Simulation summary

With DFT-PBEsol, we obtain for hexagonal Ga₃Nd₃Ge₂O₁₀S₃ (No. 190) a lattice constant a of 10.016 Å and a lattice constant c of 7.316 Å. Experimentally, it has a = 10.016, c = 7.337 Å (hexagonal, single crystal).
Calculations on monoclinic NaSb (No. 14) with r2SCAN+rVV10 yield a volume of 29 Å³/atom. As measured, NaSb (P21/c) has a volume of 29.80 Å³/atom (diffraction).
With revPBE, we obtain for tetragonal MoBaO₄ a volume of 18 Å³/atom. In the lab, MoBaO4 (I41/a) shows a volume of 16.67 Å³/atom (298 K, diffraction).
Calculations on FeB-type HfSi with optB88-vdW yield a formation energy of -0.7 eV/atom. As measured, HfSi (Pnma) has a formation enthalpy of -34 kcal/mol (298 K, listed as formation energy).
Calculations on orthorhombic InBiBa₂S₅ (No. 36) with rVV10 yield a theoretical band gap of 1.3 eV. In the lab, InBiBa2S5 (Cmc21) shows an optical gap of 1.55 eV (powder, 298 K, diffuse reflectance).
Calculations on EuTiO3 (Pm-3m) with B3LYP yield a formation energy of -3.4 eV/atom.
With PBE0, we obtain for sylvite (KCl) a TO phonon at Γ of 131 cm⁻¹. In experiments on it, the zone-centre TO phonon is 142 cm⁻¹ (infrared reflectivity oscillator fit).
Calculations on hexagonal SnIrZr (No. 190) with DFT-r2SCAN yield a cohesive energy of 6.16 eV per atom.